First-principles data

According to PBEsol, 2H-ZnS has a cell volume per atom of 19.2 Å³ per atom. When it is measured, the volume is 19.81 Å³/atom (diffraction).

According to PBEsol, rock salt TiC (space group #225) has a cell volume per atom of 9.9 Å³ per atom. Experimentally, TiC (Fm-3m) has a volume of 10.13 Å³/atom (diffraction).

According to PBEsol, rock-salt PbTe (space group Fm-3m) (+1.5% biaxial strain in the (001) plane) has a cell volume per atom of 34.4 Å³ per atom. Experimentally, unstrained PbTe (Fm-3m) has a volume of 29.18 Å³/atom (diffraction).

At the LDA level, ZnBe3Se4 (space group #215) shows a cell volume per atom of 17.8 Å³ per atom.

According to PET-OMat-S (machine-learned potential), SnBeS2 (space group #115) has a cell volume per atom of 21.8 Å³ per atom.

At the LDA level, ordered Sc0.5Ga0.5YN2 (space group #166) shows a cell volume per atom of 12.0 Å³ per atom.

At the LDA level, AlBP2 (space group #160) (-2% uniaxial strain parallel to [11-20]) shows a cell volume per atom of 15.5 Å³ per atom.

According to PET-OMat-S (machine-learned potential), ZnLi2Ge (space group #216) has a cell volume per atom of 14.6 Å³ per atom. In experiments on it, the volume is 14.28 Å³/atom (diffraction).

At the PET-MAD-S 1.6 (machine-learned potential) level, cubic ZnKF3 (pressure: 3 GPa) shows a cell volume per atom of 12.8 Å³ per atom. Experimentally, ZnKF3 (Pm-3m) at ambient pressure has a volume of 13.29 Å³/atom (diffraction).

According to PBEsol, rhombohedral YOF (space group R-3m) (at 5 GPa) has a cell volume per atom of 12.4 Å³ per atom. When YOF (R-3m) at ambient pressure is measured, the volume is 13.10 Å³/atom (diffraction).

According to MACE-MPA-0 (machine-learned potential), WMoCSi (space group P3m1) has a cell volume per atom of 12.5 Å³ per atom.

According to GFN1-xTB (tight binding), B2NP (space group P-4m2) (+4.5% uniaxial strain along [001]) has a cell volume per atom of 9.1 Å³ per atom.

According to SCAN, β-SiC (+2% (110) biaxial strain) has a cell volume per atom of 10.7 Å³ per atom. In experiments on unstrained SiC (F-43m), the volume is 10.35 Å³/atom (diffraction).

According to PBE, InI (space group #194) has a cell volume per atom of 42.7 Å³ per atom. Experimentally, InI (Cmcm) has a volume of 37.35 Å³/atom (diffraction).

According to r2SCAN, half-Heusler ZnLiP (pressure: 4 GPa) has a cell volume per atom of 14.7 Å³ per atom. In the lab, ZnLiP (F-43m) at ambient pressure shows a volume of 16.08 Å³/atom (diffraction).

At the vdW-DF-cx level, AlB2-type HfB2 shows a cell volume per atom of 9.8 Å³ per atom. When HfB2 (P6/mmm) is measured, the volume is 9.90 Å³/atom (diffraction).

According to MACE-MPA-0 (machine-learned potential), Al2Sn (space group Fm-3m) has a cell volume per atom of 24.4 Å³ per atom.

According to PBE, BeCa2N2 (space group #139) has a cell volume per atom of 14.7 Å³ per atom.

According to r²SCAN+rVV10, LiAuSn (space group P63/mmc) has a cell volume per atom of 19.1 Å³ per atom. Experiment gives it a volume of 19.01 Å³/atom (diffraction).

According to PBEsol, rock-salt CaSe (space group Fm-3m) has a cell volume per atom of 25.4 Å³ per atom.

According to PET-OMat-S (machine-learned potential), Au2LaB2 (space group #139) has a cell volume per atom of 16.1 Å³ per atom.

At the PBEsol level, AuCu3-type Pd3La shows a cell volume per atom of 17.9 Å³ per atom. Experimentally, it has a volume of 18.89 Å³/atom (diffraction).

At the PBEsol level, rock salt LiCl shows a cell volume per atom of 16.4 Å³ per atom. When LiCl (Fm-3m) is measured, the volume is 17.00 Å³/atom (diffraction).

At the PBEsol level, InSc2N3 (space group P3m1) shows a cell volume per atom of 14.6 Å³ per atom.